Calculated properties

Q: What does DFT (PBEsol) give for lanthanum gallium silicide (LaGa2Si2) (space group P-3m1)?
A: The enthalpy of formation is -0.39 eV/atom.

Q: What does DFT (PBEsol) give for neutral arsenic on the sulfur site (site 1 of 2) in Y8As3PS4 (space group R-3m) (32-atom supercell, elemental reference states)?
A: The E_f is 1.08 eV.

Q: What does DFT (LDA) give for Bi substituting for Ta in NiTa2O6 (space group P42/mnm) (1 in 8) (remark: doubtful: it includes the strain energy of another functional's geometry)?
A: The ΔE_sub is 8.55 eV.

Q: What does PET-OMAD-S (machine-learned potential) give for Sc substituting for Ti (12-fold site) in Ti5Co2 (space group P-1) (1 in 20)?
A: The ΔE_sub is 0.36 eV.

Q: What does r²SCANh give for cesium gallium phosphide (Cs3GaP2) (space group P2_1/c)?
A: The calculated max. energy gap near E_F is 1.809 eV and the calculated E_gap (HOMO-LUMO) is 1.809 eV.

Q: What does DFT (PBEsol) give for the (11-20) facet of molybdenum gallium carbide (Mo2GaC) (space group R3m) (6.0 Å thick film)?
A: The calculated bandgap is 0.00 eV.
As measured, bulk Mo2GaC (MAX phase, P63/mmc) has a band gap of 0 eV (a metal, no gap).

Task: estimate the r²SCAN+SOC result for the (100) facet of yttrium telluride (YTe2) (space group P4/nmm) (15.3 Å thick film) (remark: doubtful).
Answer: D(E) averaged from about 0.2 eV below to about 0.2 eV above E_F 0.290 states/eV per atom

Q: What does PET-OMat-S (machine-learned potential) give for a neutral tellurium vacancy defect in W3MoS6Te2 (space group P-6m2) (36-atom supercell, elemental reference states) (remark: doubtful: it includes the strain energy of another functional's geometry)?
A: The E_f is 1.03 eV.

Q: What does r²SCAN+rVV10 give for a substitutional aluminum impurity at the germanium site in Ba2FeGe2O7 (space group P-42_1m) (1 out of 8)?
A: The total spin moment m_s of the cell is 17 Bohr magnetons and the maximum site-projected spin moment is 3.568 Bohr magnetons.

Q: What does DFT (r2SCAN) give for the (110) facet of Zr-Pd-In compound Zr3Pd2In (space group P4/mmm) (8.9 Å thick film)?
A: The mean distance to the closest neighbouring atom is 2.820 angstrom, the z_max − z_min of the slab's atomic positions is 7.399 angstrom and the min. internuclear distance is 2.708 angstrom.

Q: What does DFT (r2SCAN) give for a substitutional cadmium impurity at the calcium site in barium calcium bismuth oxide (Ba2CaBiO6) (space group R-3) (1 out of 4)?
A: The length of lattice vector a is 6.130 angstrom, the c-axis lattice parameter is 14.73 angstrom, the ⟨d⟩ from the doped site to its 6 NNs is 2.228 angstrom and the per-atom volume change ΔV/V_0 is -1.110 %.

Task: estimate the DFT (r2SCAN) result for the (100) facet of calcium cobalt arsenide (CaCo2As2) (space group P4/nmm) (8.1 Å thick film).
Answer: net magnetic moment μ 0.33 μB/atom

Q: What does DFT (LDA) give for lanthanum palladium oxide (La2PdO2) (space group I4/mmm)?
A: The harmonic mean of the directional hole effective masses is 0.211 m₀.

Task: estimate the vdW-DF-C09 result for a neutral native nitrogen interstitial in vanadium nitride (V3N2) (space group R-3c) (40-site supercell, μ_V at the V-rich limit) (remark: doubtful: it includes the strain energy of another functional's geometry).
Answer: E_f 2.13 eV

Q: What does HSE12 give for a neutral Sb vacancy in La2Sb (space group P4/nmm) (24-atom cell)?
A: The D(E) averaged from about 0.4 eV below to about 0.4 eV above E_F is 0.813 states/eV per atom.

Q: What does DFT (r2SCAN) give for MgPd5Al2 (space group Fmmm)?
A: The average volume per atom is 14.7 Å³/atom.

Task: estimate the DFT (r2SCAN) result for Zr substituting for Ta in TaCo2Cu (space group P4/mmm) (1 in 8) (remark: doubtful: the average over energy may be far from the value at the Fermi level itself, and can even change the other way).
Answer: D(E) averaged from about 0.4 eV below to about 0.4 eV above E_F 0.393 states/eV per atom

Task: estimate the DFT (r2SCAN) result for an isolated sheet of NbMoS2Se2 (space group C2/m) (2 monolayers).
Answer: D(E) averaged from about 0.2 eV below to about 0.2 eV above E_F 0.482 states/eV per atom

Q: What does rev-vdW-DF2 give for an isolated sheet of CdI2-type HfS2 (layer number N = 1)?
A: The calculated minimum direct band gap is 2.028 eV.

Task: estimate the LAK result for a substitutional yttrium impurity at the barium site (9-fold site) in barium hafnium oxide (Ba3Hf2O7) (space group I4/mmm) (1 out of 6).
Answer: total spin moment m_s of the cell 1 Bohr magnetons and maximum site-projected spin moment 0.242 Bohr magnetons

Task: estimate the DFT (LDA) result for the (10-10) facet of Ni-Zn-Al compound NiZn2Al6 (space group P-62m) (17.9 Å thick film).
Answer: calculated bandgap 0.00 eV

Q: What does hybrid DFT (HSE06) give for ordered Hf2Sn0.5Ge0.5 (101) (space group P4/mcc) (4.2 Å thick film)?
A: The vacuum work function is 3.81 eV.

Q: What does DFT (PBEsol) give for Pt substituting for Co in HfCo2Al5 (space group I4/mmm) (1 in 8)?
A: The D(E) averaged from about 0.4 eV below to about 0.4 eV above E_F is 0.427 states/eV per atom.

Q: What does hybrid DFT (HSE06) give for PbBiO2Cl (space group Cmcm)?
A: The calculated bandgap is 3.16 eV.
When it is measured, the optical gap is 2.45 eV (at an unstated temperature, by diffuse reflectance, on a powder).

Task: estimate the DFT (LDA) result for neutral hydrogen in an interstitial position in Pt-Pd-Bi compound Pt4Pd4Bi (space group I4/mmm) (27-atom supercell, elemental reference states) (remark: doubtful: it includes the strain energy of another functional's geometry).
Answer: E_f -0.43 eV

Task: estimate the DFT (PBEsol) result for a substitutional palladium impurity at the cobalt site (site 2 of 2) in Fe-Co-Al compound FeCo3Al4 (space group P4/mmm) (1 out of 12).
Answer: D(E) averaged from about 0.4 eV below to about 0.4 eV above E_F 0.621 states/eV per atom, spin polarization near the Fermi level -9.73 % and maximum site-projected spin moment 0.302 Bohr magnetons

Q: What does DFT (r2SCAN) give for Zn4S2SeTe (space group Pm) ((001) biaxial strain ε = -2.4% (a {10-10} plane of the underlying hexagonal structure))?
A: The calculated max. energy gap near E_F is 1.123 eV and the calculated E_gap (HOMO-LUMO) is 1.123 eV.

Q: What does AM05 give for the (110) facet of Co-Pd compound Co5Pd (space group P4/mmm) (7.2 Å thick film) (remark: doubtful)?
A: The spin polarization near the Fermi level is -80.81 %.

Task: estimate the DFT (r2SCAN) result for a neutral Fe vacancy (7-fold site) in Sc3Fe7Ga2 (space group C2/m) (36-atom cell, from the pure elements).
Answer: E_f 2.07 eV

Task: estimate the DFT (r2SCAN) result for CoIr3 (space group Pm-3m).
Answer: average volume per atom 13.4 Å³/atom

Q: What does DFT (r2SCAN) give for cesium copper bromide (Cs4CuBr3) (space group Cmmm)?
A: The average volume per atom is 49.4 Å³/atom.

Q: What does r²SCAN+rVV10 give for a substitutional indium impurity at the chromium site in niobium chromium nitride (NbCrN) (space group P4/nmm) (1 out of 8)?
A: The ΔE_sub is 2.38 eV.